Simulation summary

r²SCAN+D3(BJ) run on tetradymite-type Bi2Se2Te, Zn_Bi, site fraction 1/14 finished: a = 4.211 Å, lattice parameter c = 29.76 Å, avg. dopant–NN distance (6 neighbors) = 3.167 Å, atomic volume change ΔΩ/Ω0 = -1.776 %
r2SCAN meta-GGA run on W2Ta (space group No. 194) finished: a = 5.282 Å, lattice parameter c = 8.604 Å, ρ = 17.53 g cm⁻³, average nearest-neighbour interatomic distance = 2.745 Å, mean Ta–neighbor distance (16 nearest neighbors) = 3.126 Å
r2SCAN meta-GGA run on Ga2ZnY3 (space group No. 123) finished: a = 3.545 Å, lattice parameter c = 10.81 Å, ρ = 5.762 g cm⁻³, average nearest-neighbour interatomic distance = 3.079 Å, separation of the closest pair of atoms = 3.071 Å
HSE06 hybrid DFT run on ordered Mg0.4Cd0.4Hg0.2Te (space group No. 44) finished: a = 4.627 Å, b-axis lattice constant = 23.09 Å, lattice parameter c = 6.495 Å, ρ = 5.323 g cm⁻³, average nearest-neighbour interatomic distance = 2.811 Å, separation of the closest pair of atoms = 2.796 Å
r2SCAN meta-GGA run on hollandite Cr4KO8, Fe_Cr, 12.5% Fe-doped finished: a = 9.718 Å, lattice parameter c = 2.933 Å
r2SCAN meta-GGA run on Ir3Co (space group P-6m2), Ni substituting for Co, 1 in 9 finished: a = 2.699 Å, lattice parameter c = 8.591 Å, avg. dopant–NN distance (12 neighbors) = 2.642 Å, atomic volume change ΔΩ/Ω0 = 0.003 %
r2SCAN meta-GGA run on Rh3Mn2Mg (space group No. 123) finished: a = 3.034 Å, lattice parameter c = 9.202 Å, ρ = 8.683 g cm⁻³, average nearest-neighbour interatomic distance = 2.621 Å, separation of the closest pair of atoms = 2.604 Å
r2SCAN meta-GGA run on fluorite-type CoSi2 (space group Fm-3m), As substituting for Co, 1 in 8 finished: a = 5.389 Å, avg. dopant–NN distance (8 neighbors) = 2.554 Å, atomic volume change ΔΩ/Ω0 = 4.226 %
r2SCAN meta-GGA run on β1-Cu3Al (space group Fm-3m, No. 225), bismuth atom occupying an aluminum lattice site, 12.5% Bi doping finished: a = 5.853 Å, avg. dopant–NN distance (8 neighbors) = 2.663 Å, atomic volume change ΔΩ/Ω0 = 3.707 %
r2SCAN meta-GGA run on Ti3Sn (space group Pm-3m), Ca substituting for Sn, 1 in 8 finished: a = 4.173 Å, avg. dopant–NN distance (12 neighbors) = 3.030 Å, atomic volume change ΔΩ/Ω0 = 1.346 %
r2SCAN meta-GGA run on Ru5Co7 (space group P-6m2), Fe substituting for Co (site 2 of 4), 4.76% Fe finished: a = 2.620 Å, lattice parameter c = 24.46 Å, avg. dopant–NN distance (12 neighbors) = 2.549 Å, atomic volume change ΔΩ/Ω0 = 0.196 %
r²SCAN+D3(BJ) run on CaI2 (calcium iodide) (space group No. 166), Se_I, site fraction 1/24 finished: a = 4.486 Å, lattice parameter c = 20.94 Å, avg. dopant–NN distance (3 neighbors) = 2.900 Å, atomic volume change ΔΩ/Ω0 = -0.419 %
r2SCAN meta-GGA run on NiFeTe, 2D sheet finished: a = 4.033 Å, z_max − z_min of the atomic positions = 4.546 Å
r²SCAN+D3(BJ) run on 1T-TiS2 (space group P-3m1) finished: a = 3.401 Å, lattice parameter c = 5.704 Å [observed: a = 3.407, c = 5.697 Å (X-ray powder diffraction)]
r2SCAN meta-GGA run on Ag3Pd4Te (space group No. 139) finished: a = 4.727 Å, lattice parameter c = 12.01 Å
r2SCAN meta-GGA run on MoNb2N3 (space group No. 187), C_N (site 2 of 3), site fraction 1/24 finished: a = 2.952 Å, lattice parameter c = 16.63 Å, avg. dopant–NN distance (6 neighbors) = 2.192 Å, atomic volume change ΔΩ/Ω0 = 0.129 %